First-principles data

Compound, Symmetry, System, Method, Remark, Result, measured
Cu1 Hf1 Si1, "P63/mmc, No. 194", -, PET-OMat-S (machine-learned potential), -, volume per atom 15.6 A^3/atom, -
As2 S1 Te2, "P2/m, No. 10", -, r2SCAN+D4, -, volume per atom 25.8 A^3/atom, -
Gd2Mo2O7, C2/m, -, DFT (PBEsol), -, density ρ 6.011 g/cm3; mean nearest-neighbor separation 1.955 Å; a-axis length 6.584 Å; b-axis lattice constant 9.754 Å; unit-cell parameter c 5.376 Å; conventional-cell β 98.27 °, -
Ga1 Mn1 Si1, "Pnma, No. 62", -, DFT (r2SCAN), doubtful, directionally averaged hole effective mass (harmonic mean) 1.185 m0, -
Co1 Mg1 Mn1 Pt1, "F-43m, No. 216", -, DFT (PBEsol), -, a-axis length 5.974 Å; density ρ 10.38 g/cm3; mean nearest-neighbor separation 2.587 Å, -
Zr2Pt3, I4/mmm, -, DFT (PBEsol), -, volume per atom 17.6 A^3/atom, -
KPH, P1, -, vdW-DF2, doubtful, directionally averaged hole effective mass (harmonic mean) 1.879 m0, -
Fe5 Pt3, "I-4m2, No. 119", under 1.5 GPa, MS1, -, total magnetic moment per atom 1.94 μ_B/atom, -
Br4 C4 S3, "P-1, No. 2", -, r2SCAN+D3(BJ), -, conduction-band effective mass 1.50 m0, -
Pd1 S1 Si1, "Pca21, No. 29", -, DFT (PBEsol), -, formation energy -0.61 eV/atom, -
O8 Sn1 Ta3, "P2, No. 3", -, rMS-RPBEl, doubtful: it includes the strain energy of another functional's geometry, formation energy -2.19 eV/atom, -
PdAuBi2, P-3m1, at 2 GPa, DFT (r2SCAN), -, elastic stiffness constant C13 73.79 GPa; elastic stiffness constant C33 160.2 GPa; elastic stiffness constant C44 27.07 GPa; isotropic Poisson ratio (VRH) 0.392; longitudinal wave velocity of the polycrystalline aggregate 3.212 km s⁻¹; isotropic aggregate V_S 1.356 km s⁻¹, -
B1 plutonium monoantimonide, -, under biaxial strain of +1.5% in the (001) plane, mBEEF, -, N(E) within ~0.2 eV of E_F 3.218 states/eV per atom; mean Fermi velocity ⟨v_F⟩ 0.821 10⁵ m/s; spin polarisation in the vicinity of the Fermi level 95.79 %; maximum site-projected spin moment 5.201 μB; ΔE vs. the undeformed cell 6.017 meV/atom; direction-averaged in-plane stress σ_ip (positive for tension) 2.095 GPa, "unstrained PuSb (NaCl type, Fm-3m): ordered moment 0.75 μB (for Pu, ferromagnetic phase)"
CH2P4, "P1, No. 1", -, GAM, -, theoretical E_g (direct) 1.842 eV, -
Hf1 Na1 Nb1 O6 Pb1, "F-43m, No. 216", -, DFT (PBEsol), -, volume per atom 13.2 A^3/atom, -
Ge1 Hf2, "I4/mcm, No. 140", -1.5% [110] uniaxial strain, WC, -, theoretical bandgap energy 0.00 eV, "unstrained Ge1 Hf2 (I4/mcm): band gap 0 eV (metallic, no gap)"
In2 La1 Na1 P2, "P-3m1, No. 164", -, vdW-DF2, -, N(E) within ~0.2 eV of E_F 0.527 states/eV per atom, -
Cd3Be5Te8, R3m, -, PET-MAD-S 1.6 (machine-learned potential), -, formation energy -0.44 eV/atom, -
Ru6Al5Pb, Cmmm, -, SCAN, doubtful: it includes the strain energy of another functional's geometry, formation energy -0.53 eV/atom, -
C7H5Br2NO2, "P-1, No. 2", -2% [001] uniaxial strain, r2SCAN+rVV10, doubtful, conduction-band effective mass 5.39 m0, -
C15H26O3S, P1, at 0.5 GPa, MACE-MPA-0+D3(BJ) (machine-learned potential), -, volume per atom 9.0 A^3/atom, "C15H26O3S (P1) at ambient pressure: volume 8.56 Å³/atom (293 K, diffraction)"
Au1 Cr1 Se4, "P2/m, No. 10", parallel spin configuration, rMS-RPBEl, -, total magnetic moment per atom 0.50 μ_B/atom, -
Ag1 F1 Ra1 S1, "P4/nmm, No. 129", -1.5% [001] uniaxial strain, HSEsol, -, theoretical bandgap energy 2.17 eV, -
Bi1 Sb1 Sn2 Te5, "Cmc21, No. 36", -, SCAN, doubtful: it includes the strain energy of another functional's geometry, formation energy -0.06 eV/atom, -